First-principles data

compound; space group; case; theory; remark; result; experiment
ordered Hf0.25Zr0.5Ti0.25Se2; P-4m2, no. 115; -; DFT-PBE; -; volume 23.5 Å³ per atom; -
yttrium tantalate; P-4m2, no. 115; -; RPBE; -; volume 11.9 Å³ per atom; YTaO4 (P2/c): volume 12.22 Å³/atom (diffraction)
ordered Sc0.5Ga0.5N; R-3m, no. 166; -; SevenNet-l3i5 (machine-learned potential); -; energy relative to the P4/mmm order -24.21 meV/atom; -
Pb2HfNbO6 (lead hafnium niobium oxide); P4mm, no. 99; -; vdW-DF-cx; doubtful: it includes the strain energy of another functional's geometry; energy relative to the P4/mmm structure 11.34 meV/atom; -
B6N5Sb; Cm, no. 8; -; AM05; -; density of states within about 0.4 eV of the Fermi level 0.151 states/eV per atom; -
Ba2MnAs2O9; P21/m; -; PBE+U; -; largest spin moment on one atom 3.090 μB; -
HfSnSSe3; P3m1, no. 156; at p = 4.5 GPa; PBE+D3(BJ); without LO-TO splitting; highest zone-center phonon frequency 337 cm⁻¹; -
hafnium germanate; Cmmm, no. 65; (001) plane strained biaxially by -1%; HSE06@PBE; -; calculated smallest direct gap 3.601 eV; -
Pb2SbNbO6; Amm2, no. 38; -; DFT (r2SCAN); doubtful: it includes the strain energy of another functional's geometry; formation energy -1.81 eV per atom; -
bismuth sodium titanate; P4mm, no. 99; -; SevenNet-l3i5+D3(BJ) (machine-learned potential); -; "shear modulus (Hill average) 35.19 GPa; Young's modulus (Hill average) 91.16 GPa; elastic constant C11 227.4 GPa; elastic constant C12 60.10 GPa; elastic constant C13 68.99 GPa; elastic constant C33 52.65 GPa"; -
HfTaCSi; R3m, no. 160; -; WC; -; "density of states within about 0.2 eV of the Fermi level 0.653 states/eV per atom; mean Fermi velocity 3.897 10⁵ m/s"; -
intermetallic CoCu; Pm-3m, no. 221; at p = 10 GPa; MACE-MPA-0 (machine-learned potential); -; enthalpy relative to the Cmmm structure 104.0 meV/atom; -
ordered Ge2.5Si0.5N4; R-3m, no. 166; (10-10) plane strained biaxially by -1%; MACE-MPA-0 (machine-learned potential); -; volume 9.7 Å³ per atom; -
α-silicon nitride; -; (11-20) plane strained biaxially by +1.5%; DFT-PBEsol; -; "hole mass (harmonic mean over directions) 1.441 m_e; energy relative to the unstrained cell 6.588 meV/atom; mean in-plane stress, positive in tension 6.675 GPa"; -
wurtzite cadmium sulphide; P6_3mc, no. 186; +1.6% biaxial strain in (0001), no Poisson relaxation; DFT-PBE; without LO-TO splitting; highest zone-center phonon frequency 270 cm⁻¹; CdS (F-43m): highest zone-centre phonon 246 cm⁻¹ (film, 4.1 nm, 100 K, in situ resonant Raman)
GeSiN2O; Cm, no. 8; uniaxial [010] strain of -3%; HSE06@PBE; -; calculated smallest direct gap 4.952 eV; -
MoReS2Te2; Imm2, no. 44; -; DFT-PBEsol; -; "lattice constant a 6.951 Å; lattice constant b 7.231 Å; lattice constant c 10.19 Å; density 7.803 g/cm³; mean distance to the nearest neighbour 2.483 Å; shortest distance from Mo to its first shell of neighbours 2.340 Å"; -
zinc-blende AlAs; F-43m; +0.75% uniaxial strain along [111]; DFT-PBEsol; -; volume 23.0 Å³ per atom; unstrained AlAs (F-43m): volume 22.67 Å³/atom (diffraction)
Mn3Fe3Sn2N2 (manganese iron tin nitride); P-4m2, no. 115; -; DFT-PBEsol; -; "density of states within about 0.2 eV of the Fermi level 0.836 states/eV per atom; spin polarisation near the Fermi level -2.30 %; largest spin moment on one atom 2.201 μB"; -
ordered Sn0.5Ge0.5O2; Cmmm, no. 65; -; PET-MAD-S 1.6 (machine-learned potential); -; lowest optical phonon at the zone centre (negative if imaginary) 136.2 cm⁻¹; -
intermetallic Au3CuSn4; C2/m, no. 12; (001) plane strained biaxially by -1%; DFT-PBE; -; volume 22.5 Å³ per atom; -
LiCrW2O8 (lithium chromium tungsten oxide); C2/c, no. 15; -; PBE+U; -; largest spin moment on one atom 2.910 μB; -
RbAgBi2O4; C2; -; DFT-PBE; -; formation energy -1.03 eV per atom; -
Nb5As4 (niobium arsenide); I4/m, no. 87; -; DFT-PBE; -; "density 7.462 g/cm³; mean distance to the nearest neighbour 2.672 Å; lattice constant a 9.939 Å; lattice constant c 3.443 Å; mean distance from the Nb site to its first shell of neighbours 2.779 Å"; -